Simulation summary

| formula | symmetry | system | method | remark | result | experimental value |
|---|---|---|---|---|---|---|
| A15 Nb$_{3}$Ir | - | +1.2% biaxial strain in the (001) plane | DFT (PBEsol) | - | energy relative to the unstrained structure 6.721 meV per atom; average in-plane stress (σ$_{xx}$ + σ$_{yy}$)/2 (tensile > 0) 5.782 GPa | - |
| Cl1 H1 O1 Pb1 | Pnma, #62 | +4.5% shear strain between [001] and [010] | DFT-LDA | - | calculated direct gap E$_{g}$,dir 3.198 eV | - |
| TaWCo6 | P-6m2 | +0.75% biaxial strain in the (0001) plane | rSCAN | - | density of states N(E) averaged over approximately E$_{F}$ ± 0.2 eV 0.876 states/eV per atom | - |
| Bi1 O3 Sc1 | R3c, #161 | on the lattice of BiFeO3 | r2SCAN meta-GGA | - | calculated direct gap E$_{g}$,dir 3.537 eV | - |
| Bi1 Na1 O6 Ti2 | C2/m, #12 | +2% biaxial strain in the (100) plane | r2SCAN meta-GGA | - | V/N 15.6 Å3/atom | - |
| NbWV2S8 | P-6m2 | spins ferromagnetic | PBE+D3(BJ) | - | net magnetization 0.15 μB/atom | - |
| spinel MgSc$_{2}$S$_{4}$ | - | - | r2SCAN meta-GGA | - | V/N 21.7 Å3/atom | volume = 21.43 Å³/atom (diffraction) |
| Mg1 O2 Pb1 | - | 2D form, +3% biaxial strain in its plane | DFT (PBEsol) | doubtful | E$_{vac}$ − E$_{CBM}$ 2.09 eV | - |
| Li2 O6 P1 Sb1 | R$\bar{3}$, #148 | - | PET-MAD-S 1.6 (machine-learned potential) | without LO-TO splitting | ω$_{max}$(Γ) 862 cm⁻¹ | - |
| Re6IrPd | P-6m2 | - | SevenNet-l3i5 (machine-learned potential) | - | V/N 14.9 Å3/atom | - |
| Al1 N5 Sc2 Y2 | R3m, #160 | - | PET-OMAD-S (machine-learned potential) | - | minimum optical phonon frequency ω$_{min}$ at the Γ point (imaginary modes negative) 102.0 cm⁻¹ | - |
| ordered LiTa$_{0.5}$Nb$_{0.5}$O$_{3}$ | C2, #5 | -1.5% biaxial strain in the (001) plane | DFT-LDA | - | maximum first-shell Nb–neighbour separation r$_{max}$ 1.996 Å; relative change in the (001) interplanar spacing -0.086 % | - |
| ordered PbS$_{0.4}$Se$_{0.6}$ | C2/m, #12 | - | HSE06@PBE | - | calculated direct gap E$_{g}$,dir 0.589 eV | - |
| Nb1 W1 | P2$_{1}$/m, #11 | - | DFT (PBE) | - | shortest interatomic distance involving W 2.776 Å | - |
| Ga1 Li1 O8 W2 | P2/c, #13 | +3% shear strain between [001] and [010] | DFT (PBEsol) | - | nearest-neighbor distance averaged over all atoms 1.859 Å; distance from gallium to the closest atom in its first coordination shell 1.913 Å; maximum first-shell Ga–neighbour separation r$_{max}$ 2.127 Å | - |
| ordered Sn$_{0.5}$Ge$_{0.5}$O | Cm, #8 | - | HSE06@PBE | - | calculated band-gap energy 2.42 eV | - |
| ordered Al$_{0.5}$Ga$_{0.5}$Sb$_{0.25}$As$_{0.75}$ | Pm, #6 | - | vdW-DF-cx | doubtful | direction-averaged hole mass m$_{h}$ (harmonic mean) 0.302 m_0 | - |
| Ge3 Pb1 Se8 | Cmmm, #65 | - | PET-OMat-S (machine-learned potential) | - | minimum optical phonon frequency ω$_{min}$ at the Γ point (imaginary modes negative) -96.13 cm⁻¹ | - |
| Cu2AuAg | Pmm2 | +1% biaxial strain in the (001) plane | LDA (VWN) | doubtful | density of states N(E) averaged over approximately E$_{F}$ ± 0.2 eV 0.291 states/eV per atom | - |
| EuTlSSe | R3m | - | DFT (PBE) | - | enthalpy of formation -1.23 eV atom⁻¹ | - |
| Fe4 P1 | Pm$\bar{3}$m, #221 | - | MACE-MPA-0 (machine-learned potential) | - | enthalpy of formation 0.40 eV atom⁻¹ | - |
| WMoSe4 | P-3m1 | - | HSE06@PBE | - | calculated band-gap energy 1.32 eV | Mo0.5W0.5Se2 (monolayer, P63/mmc): optical gap = 1.57 eV (monolayer, 300 K, photoluminescence) |
| Co3 Pt1 Si4 | R3, #146 | - | GFN1-xTB (tight binding) | - | minimum optical phonon frequency ω$_{min}$ at the Γ point (imaginary modes negative) 93.05 cm⁻¹ | - |
| ordered GaP$_{0.375}$As$_{0.625}$ | P2, #3 | -0.75% uniaxial strain along [100] | DFT-LDA | - | calculated band-gap energy 0.88 eV | - |